Calculated properties

Q: What does r²SCAN give for C13H8Br2ClNO (P-1, triclinic)?
A: The r2SCAN band gap without spin-orbit coupling is 2.25 eV.

Q: What does r2SCAN+rVV10 give for Tl3Mg2SnCl9 (P-3m1, trigonal)?
A: The formation energy from the elements is -1.59 eV atom⁻¹.

Q: What does r²SCAN give for Hf6FeAs2 (P-62m)?
A: The net magnetic moment μ is 0.00 μB/atom.

Q: What does r²SCAN give for Al2W3O12 (Pbcn)?
A: The K/G is 1.29, the longitudinal speed of sound is 4.67 km s⁻¹, the shear wave velocity is 2.89 km s⁻¹, the mean sound speed is 3.18 km s⁻¹, the T_Debye is 381 K and the κL,min is 0.94 W/(m·K).

Task: estimate the r²SCAN result for InPO4 (I4_1/amd, tetragonal).
Answer: incompressibility 162 GPa
In the lab, InPO4 (Cmcm) shows a bulk modulus of 97 GPa (powder, synchrotron XRD in a diamond anvil cell).

Task: estimate the r²SCAN result for Li3ScBr4Cl2 (C2, monoclinic).
Answer: electron effective mass for density of states calculations 5.8 m₀, conduction band effective density of states Nc at 300 K 3.5e+20 cm^-3, energy separation between the two lowest conduction bands 0.01 eV, valence-band hole effective mass 2.0 m₀, hole density-of-states effective mass 3.0 m₀ and effective valence band density of states (300 K) 1.3e+20 cm^-3

Task: estimate the r²SCAN result for RhPtGa (Pnma, orthorhombic).
Answer: saturation magnetisation μ_0M_s 0.087 T and spin polarization at the Fermi level -10 %

Task: estimate the r²SCAN result for Y3Ga4Ge2 (C2/m) (remark: metallic, and in good metals electrons carry most of the heat).
Answer: K/G 1.41, longitudinal speed of sound 4.97 km s⁻¹, shear wave velocity 3.00 km s⁻¹, mean sound speed 3.32 km s⁻¹, T_Debye 359 K and κL,min 0.81 W/(m·K)